First-principles data

Ba2Ni3F12 [P-1] by r2SCAN+U -> atomic volume 14.0 Å^3/atom
Li3Fe2Cr2O8 [C2/m, No. 12] by r2SCAN+U -> maximum spin polarization of the current over all directions 0.0 %, largest altermagnetic splitting between spin-up and spin-down bands 0.00 eV, mean altermagnetic band splitting 0.000 eV
Gd2Ta11Os7 [P2/m, No. 10] by r²SCAN -> net magnetic moment μ 0.70 Bohr magnetons per atom
perovskite TmScO3 by GGA-PBE -> atomic volume 12.2 Å^3/atom
Mn2Ni3Ga3 [P63/mcm, No. 193] by r²SCAN -> net magnetic moment μ 0.00 Bohr magnetons per atom
rock-salt SrS [Fm-3m] by r2SCAN+rVV10 -> crystallographic density D_x 3.65 g/cc, cohesion energy 5.00 eV per atom; vs experiment: density = 3.7 g/cm³ (cubic, 288 K), cohesive energy = 910 kJ/mol, or 4.72 eV per atom (heats of formation)
RbNbO3 [Pm-3m, No. 221] by r2SCANh -> enthalpy of formation -2.68 eV per atom
Fe5O8 [F-43m, No. 216] by r²SCAN -> calculated E_g 0.00 eV
Ba3ZnAl2Si3 [P-62m, No. 189] by r²SCAN -> crystallographic density D_x 4.12 g/cc, energy relative to competing phases -8 meV atom⁻¹, cohesion energy 3.67 eV per atom, DOS at E_F 0.42 per eV per atom
Ca(NH2)2 [I41/amd] by r2SCAN+rVV10 -> enthalpy of formation -0.71 eV per atom; vs experiment: formation enthalpy = -383.2 kJ/mol, or -0.5674 eV/atom (298.15 K)
K3Cu8S8 [C2/m, No. 12] by r2SCAN+rVV10 -> enthalpy of formation -0.58 eV per atom
Y2Mn3S6 [C2/m, No. 12] by r²SCAN -> enthalpy of formation -1.64 eV per atom
RhIrO4 [Cmm2] by r²SCAN -> crystallographic density D_x 9.46 g/cc, energy relative to competing phases -5 meV atom⁻¹, cohesion energy 4.96 eV per atom, DOS at E_F 0.38 per eV per atom
Rb2CeBr5 [Pnma] by r2SCAN+U -> shear modulus 9 GPa, elastic modulus 22 GPa
Fe2UO6 [P-31c, No. 163] by r²SCAN -> enthalpy of formation -2.25 eV per atom
LiH5TeO6 [P1, No. 1] by r²SCAN -> atomic volume 8.3 Å^3/atom
CsLiMgI4 [I-4, No. 82] by HSE06 -> calculated min. direct gap 5.11 eV
Cs4Pb4Sn5 [I4mm, No. 107] by r²SCAN -> crystallographic density D_x 5.34 g/cc, energy relative to competing phases 3 meV atom⁻¹, cohesion energy 2.64 eV per atom
LaAgOSe [P4/nmm] by r²SCAN -> atomic volume 20.1 Å^3/atom
Ac4NiMn3O12 [R-3] by r2SCAN+U -> crystallographic density D_x 8.88 g/cc, energy relative to competing phases 0 meV atom⁻¹
Sr2BC2N(CN2) [R3m, No. 160] by r²SCAN -> crystallographic density D_x 2.68 g/cc, energy relative to competing phases 283 meV atom⁻¹, cohesion energy 5.80 eV per atom
Ni2FeOF5 [I41md, No. 109] by r2SCAN+U -> largest altermagnetic splitting between spin-up and spin-down bands 0.45 eV, mean altermagnetic band splitting 0.101 eV, stabilization energy of the best altermagnetic state over the best non-altermagnetic state 0.3 meV per magnetic atom
LaMnSiH [P4/nmm, No. 129] by r²SCAN -> atomic volume 17.3 Å^3/atom
CsLuO2 [R-3m] by DD-r2SCANH with spin-orbit coupling -> calculated E_g 4.83 eV
LaYBeO4 [P21/c, No. 14] by HSE06 -> calculated min. direct gap 5.40 eV
Cs2MnPdCl6 [P4/mmm], transition: Néel by PBE force theorem, mean field -> MFA Néel temperature from force-theorem J_ij 559 K
Lu2ThS4 [Cmmm] by r²SCAN -> calculated E_g 0.00 eV
BaB2O4 [Pbcn, No. 60] by r2SCAN+rVV10 -> atomic volume 13.8 Å^3/atom; vs experiment: BaB2O4 (R3c): volume = 13.75 Å³/atom (98 K, diffraction)
Ti2MnRh5B2 [P4/mbm] by GGA-PBEsol -> maximum atomic magnetic moment μ_max 3.51 μB, net magnetization 0.00 T, magnitude of the spin polarization at the Fermi level 0.0 %, ferromagnetic stabilization energy relative to the lowest competing magnetic order -17 meV per magnetic atom
Y2CoRu3Si4 [P-4m2, No. 115] by r²SCAN -> shear modulus 89 GPa, elastic modulus 225 GPa
Rb2InCrF6 [Fm-3m] by r2SCAN+U -> crystallographic density D_x 4.19 g/cc, energy relative to competing phases 54 meV atom⁻¹
Co6Ni16Si7 [I4/mmm, No. 139] by r²SCAN -> crystallographic density D_x 7.62 g/cc, energy relative to competing phases 112 meV atom⁻¹, cohesion energy 4.95 eV per atom, DOS at E_F 0.63 per eV per atom